Calculated properties

| Compound | Symmetry | measured | Functional | Remark | Calculated E$_{g}$ [eV] |
|---|---|---|---|---|---|
| MoTiN2 | C2 | - | MS2 | - | 0.0 |
| FeSi-type RuSi | - | band gap 0.26 eV (electrical transport) | HSE06 hybrid DFT | doubtful: the step to a band edge, which was taken from another method's bands, may not hold here | 0.6 |